| compound | symmetry | method | volume [Å³/atom] | expt. |
|---|---|---|---|---|
| face-centered cubic hafnium | - | LAK | 23.6 | Hf (P63/mmc): volume = 22.35 Å³/atom (diffraction) |
| Cu-In compound CuIn$_3$ | No. 194 | MACE-MPA-0 (machine-learned potential) | 23.3 | - |